Zn6B2C3O3 (space group Pmm2, orthorhombic), pressure: 3 GPa by DFT-PBE -> a-axis lattice constant 3.020 Å, lattice parameter b 6.444 Å, cell length c 8.244 Å, density 5.154 g/cm3, average nearest-neighbour interatomic distance 1.755 Å, shortest C nearest-neighbour distance 1.416 Å
SnGe3Se3Te (space group Pm), +1.5% uniaxial strain along [010], other dimensions held by rev-vdW-DF2 -> calculated minimum vertical band gap 0.622 eV
Sn2GeSiO8 (space group Cmm2) by DFT-PBEsol -> a-axis lattice constant 6.407 Å, lattice parameter b 6.422 Å, cell length c 6.027 Å, density 6.242 g/cm3, average nearest-neighbour interatomic distance 1.874 Å
Cd2AsCl (space group P3m1) by RPBE (remark: doubtful: it relaxed to a cell whose proportions differ from the given one's by over 8%) -> atomic volume 37 Å^3/atom
Pb2HfSnO6 (space group P4/m, tetragonal) by DFT-PBE (remark: doubtful: it includes the strain energy of another functional's geometry) -> enthalpy of formation -2.0 eV/atom
CdZnSSe (space group P3m1), +2% biaxial strain in the (0001) plane, other dimensions held by HSE06@PBE -> calculated band gap 1.4 eV; vs expt.: Cd0.5Zn0.5S0.5Se0.5 (wurtzite, P63mc): band gap 2.43 eV (film, 300 K, optical transmission)
LiV2O4 spinel by DFT-r2SCAN -> a-axis lattice constant 8.220 Å, density 4.133 g/cm3, average nearest-neighbour interatomic distance 1.940 Å; vs expt.: a = 8.236 Å (spinel, 200 K)
VTiGe2 (space group Pmmn), on the lattice of HfTiGe2 by DFT-r2SCAN (remark: doubtful) -> electronic DOS in a window of about ±0.4 eV centered on the Fermi energy 0.618 states/eV per atom, spin polarisation near the Fermi level 14.70 %, largest local magnetic moment (spin contribution) 1.818 Bohr magnetons
HfZrNbSe6, atomically thin sheet, ε_biax = -0.75% in plane by WC (remark: doubtful) -> electronic DOS in a window of about ±0.2 eV centered on the Fermi energy 0.479 states/eV per atom
Pb3Se2Te (space group P-3m1, trigonal), ε_biax = -1.5% in the (0001) plane by DFT-PBEsol -> atomic volume 30 Å^3/atom
wurtzite indium(III) arsenide, +2.25% shear deformation between [1-100] and [11-20] by DFT (LDA) (remark: without LO-TO splitting) -> highest optical phonon frequency at Γ 217 cm⁻¹; vs expt.: InAs (P63mc): highest zone-centre phonon 217.2 cm⁻¹ (nanostructure, 78 K, Raman scattering)
ordered K0.5Li0.5NbO3 (space group R3, rhombohedral), ε_biax = -1% in the (0001) plane by DFT-PBE (remark: doubtful) -> reciprocal of the direction-averaged inverse hole effective mass 3.323 m_e
PbSiCSn (space group Pmm2, orthorhombic) by PET-OMat-S (machine-learned potential) -> atomic volume 25 Å^3/atom
Rb2PtS2 (space group Immm, orthorhombic), under uniaxial strain of -3.6% in the [100] direction by DFT-PBE -> calculated band gap 1.2 eV
WMo5N6 (space group P-3m1) by DFT-PBE -> atomic volume 10 Å^3/atom
CCTO (CCTO), +1.5% biaxial strain in (001), no Poisson relaxation by DFT-PBE -> average nearest-neighbour interatomic distance 2.027 Å, shortest Ca nearest-neighbour distance 2.629 Å, maximum distance from Ca to its first-shell neighbors 2.657 Å